tetragonal CrO₆Ta₂ [P4₂/mnm] | DFT (r2SCAN) | ρ: 8.44 g/cm3 | formation energy ΔEcp relative to the most competing phases: 16 meV per atom | cohesive energy: 6.90 eV atom⁻¹
orthorhombic CaRhSn₂ [Cmcm], (010) face | DFT (r2SCAN) | work function Φ: 2.99 eV
Ca6Sn2NF [Fm-3m], (111) surface | DFT (r2SCAN) (remark: may be polar) | surface energy γ: 0.80 J/m²
Y3N2 [R-3m] | DFT (r2SCAN) (remark: the magnetic order is undecided) | magnetization M: 0.03 Bohr magnetons per atom
MgSi16O32 [P2/m], (100) surface | DFT (r2SCAN) | surface energy γ: 0.53 J/m²
Ag8Cu8Hg8CrGe7S32 [I-4] | DFT (r2SCAN) (remark: the magnetic order is undecided) | magnetization M: 0.03 Bohr magnetons per atom
triclinic NbO₄Sb [P-1] | G0W0 with the Bethe-Salpeter equation (from r²SCAN) | calculated Eg^opt (G0W0+BSE): 3.63 eV | lowest direct excitonic transition energy from G₀W₀ and the Bethe–Salpeter equation: 3.67 eV | calculated binding energy of the exciton associated with the optical gap: 0.37 eV; vs measured: NbO4Sb (Pna21): band gap = 3.1 eV (powder, diffuse reflectance)
trigonal C₆Mn₂N₆Os [P-31m] | DFT (r2SCAN) | bulk modulus B: 70 GPa
C15 Mo₂Zr [Fd-3m], (111) face | the study of adsorption in HSE06 (starting from r²SCAN's structures) | HSE06-calculated hydrogen adsorption energy ΔE_H: -0.919 eV
trigonal MgSb₄Te₇ [P-3m1] | hybrid DFT (HSE06) | calculated band-gap energy: 0.58 eV
Y2C electride [R-3m], no spin | r²SCAN+rVV10 | cell volume per atom: 22.9 Å^3/atom; vs measured: Y2C (R-3m): volume = 22.71 Å³/atom (diffraction)
Hf4CN3 [R-3m], interstitial Cl | DFT (r2SCAN) (remark: with one N atom pushed out of its site, with the framework broken) | binding energy for single-Cl insertion: -6.18 eV
triclinic F₂O₃Te₂ [P-1] | r²SCAN+rVV10 | magnetization M: 0.00 Bohr magnetons per atom
Rb3Li(O2)4 [I4/mmm], (112) surface | DFT (r2SCAN) | surface energy γ: 0.17 J/m²
rhombohedral Cl₃LiSn [R-3] | r²SCAN+rVV10 | modulus of rigidity: 3 GPa | E: 9 GPa
monoclinic HfN₅Zr₅ [C2/m] | DFT (PBEsol) | cell volume per atom: 12.8 Å^3/atom
orthorhombic LuO₃₂Sn₄Sr₂₃ [Cmmm] | r²SCANh | calculated band-gap energy: 0.00 eV
orthorhombic MgO₅Te₂ [Pbcn] | DFT (r2SCAN) | enthalpy of formation: -1.60 eV atom⁻¹
orthorhombic Ir₂Si [Pnma], (112) face | DFT (r2SCAN) | surface energy γ: 2.23 J/m²
orthorhombic As₃₂Cd₇Ge₈In₁₆Ir [Fmm2] | r²SCAN+rVV10 | bulk modulus B: 61 GPa
trigonal SSeW [P-3m1] | G0W0 from r²SCAN (with r²SCAN's spin-orbit coupling added) | calculated min. direct gap (G0W0, incl. SOC): 1.85 eV | calculated Eg,dir − Eg (G0W0+SOC): 0.52 eV
wurtzite-stannite Cu₂GeHgS₄ [Pmn2₁] | DFT (r2SCAN) | ρ: 5.51 g/cm3 | formation energy ΔEcp relative to the most competing phases: 1 meV per atom | cohesive energy: 3.37 eV atom⁻¹; vs measured: density = 5.5185 g/cm³ (high-temperature orthorhombic, calculated from X-ray cell)
rhombohedral KSe₂Yb [R-3m], (0001) face | r²SCAN+rVV10 | surface energy γ: 0.62 J/m²
hexagonal NaPSi [P6₃mc], (10-11) face | r²SCAN+rVV10 (remark: may be polar) | surface energy γ: 0.91 J/m²
tetragonal BO₄Ta [I4₁/amd] | DFT (r2SCAN) | separation between the self-trapped electron level and the bottom of the conduction band: 0.85 eV | self-trapping energy of the electron polaron: 0.31 eV | energy level below the CBM of an electron self-trapped on Ta: 0.85 eV
tetragonal HgRb₂Se₄Si [I-42m] | DFT (r2SCAN) | cell volume per atom: 29.7 Å^3/atom
WSi2O6 [C2/c] | r²SCAN+U | calculated band-gap energy: 1.92 eV
monoclinic As₃CuSn₂ [Cc] | DFT (r2SCAN) | cell volume per atom: 25.6 Å^3/atom
orthorhombic AgCuO₄V [Pnma], (010) face, on: anion | r²SCAN+U | E_ads(H) on an anion: -1.04 eV
tetragonal TaZn₆Zr [P4/mmm] | DFT (r2SCAN) | calculated band-gap energy: 0.00 eV
orthorhombic Nb₂O₆Sn [Pnma] | DFT (r2SCAN) | cell volume per atom: 13.6 Å^3/atom; vs measured: Nb2O6Sn (C2/c): volume = 12.87 Å³/atom (diffraction)
orthorhombic S₄Y₂Zn [Pnma] | DD-RSH-CAM with spin-orbit coupling | calculated Eg^dir − Eg (DD-RSH-CAM): 0.00 eV